Computed values

[r²SCAN0] wurtzite-derived Zn3MoN4, -3% (001) biaxial strain: calculated lowest direct bandgap = 4.522 eV
[vdW-DF3-opt1] zinc-blende indium mononitride, -1.5% (110) biaxial strain: frequency of the lowest Γ-point optical mode (negative values denote imaginary frequencies) = 456.7 cm^-1
[DFT-PBEsol] Ca2PI in R-3m: formation energy per atom = -1.51 eV per atom
[RPA@r²SCAN] zirconium monosilicide (ZrSi) in Fm-3m: formation energy per atom = -0.65 eV per atom; vs lab value: ZrSi (FeB type, Pnma): formation enthalpy = -37 kcal/mol (298 K)
[DFT-PBEsol] Cd2Zn5O7 in R3m: volume per atom = 12.9 Å³ per atom
[rev-vdW-DF2] SrCa3Rh6Zn2 in R3m (remark: doubtful: it includes the strain energy of another functional's geometry): formation energy per atom = -0.45 eV per atom
[DFT-PBEsol] Ca2ScTaO6 in P4/mmm: bulk elastic modulus = 167 GPa
[DFT-PBEsol] D019 MoRh3: frequency of the lowest Γ-point optical mode (negative values denote imaginary frequencies) = 118.0 cm^-1
[MEAM (force field)] rock-salt titanium(III) nitride, +0.5% (001) biaxial strain: volume per atom = 9.6 Å³ per atom; vs lab value: unstrained TiN (Fm-3m): volume = 9.49 Å³/atom (diffraction)
[r²SCAN+rVV10] AgAuGa2Se4 in I-4: formation energy per atom = -0.43 eV per atom
[DFT-HSE06] V in Fd-3m: density of states within about 0.2 eV of the Fermi energy = 1.058 states/eV per atom
[DFT-PBEsol] ZrRh in Cmcm: density of states within about 0.2 eV of the Fermi energy = 0.721 states/eV per atom, average band velocity magnitude at EF = 3.943 10⁵ m/s, direction-averaged Drude plasma frequency = 4.417 eV, (ρλ)_avg over directions = 11.60 10⁻¹⁶ Ω m²
[DFT-r2SCAN] HfMoSi2C4 in P3m1, -2% (0001) biaxial strain (remark: without LO-TO splitting): highest phonon wavenumber at q = 0 (without LO–TO splitting) = 901 cm^-1
[PBEsol+SOC] AlBPSb in P3m1: hole effective mass mh* harmonically averaged over directions = 0.266 mₑ
[LAK] Hf4CO3 in P4/mmm: formation energy per atom = -1.91 eV per atom
[DFT-PBEsol] L12 Ni3Co in Pm-3m, +2.4% biaxial strain in the (001) plane, other dimensions held (remark: without LO-TO splitting): highest phonon wavenumber at q = 0 (without LO–TO splitting) = 262 cm^-1
[DFT-PBEsol] Pd2NiGe4 in R-3m: density of states within about 0.2 eV of the Fermi energy = 0.390 states/eV per atom, isotropic shear modulus μ (Hill approximation) = 36.40 GPa, aggregate Young's modulus Y (VRH) = 99.83 GPa, elastic constant C11 = 162.3 GPa, elastic constant C12 = 115.3 GPa, elastic constant C13 = 95.96 GPa
[DFT-HSE06] CrIr in Pmma: calculated energy gap = 0.00 eV
[DFT-HSE06] GaSb2BAs4 in P3m1: frequency of the lowest Γ-point optical mode (negative values denote imaginary frequencies) = -25.24 cm^-1
[SG4] Pd5In7 in I4mm: formation energy per atom = -0.45 eV per atom
[mBEEF] VCrNi8 in P4/m: density of states within about 0.2 eV of the Fermi energy = 1.176 states/eV per atom
[SevenNet-l3i5 (machine-learned potential)] Heusler MnCo2Sn, uniaxial strain ε = -1.5% along [110]: volume per atom = 13.4 Å³ per atom; vs lab value: unstrained MnCo2Sn (Fm-3m): volume = 13.57 Å³/atom (diffraction)
[DFT-PBEsol] HfTiCu in I4mm, +3% strain along [100], no Poisson relaxation: frequency of the lowest Γ-point optical mode (negative values denote imaginary frequencies) = 132.3 cm^-1
[MACE-MPA-0 (machine-learned potential)] Sr2Pb2Ge2Sb3As in Cm: isotropic shear modulus μ (Hill approximation) = 13.92 GPa, aggregate Young's modulus Y (VRH) = 36.19 GPa, highest Γ-point phonon frequency of the simulation cell = 144.0 cm^-1, Sr2Ge4Sb3As–Sr2Pb4Sb3As mixing energy (Cm endmembers as reference) = 18.69 meV atom⁻¹, Poisson's ratio (Hill) = 0.300, longitudinal wave speed cL in a polycrystal = 2.805 km s⁻¹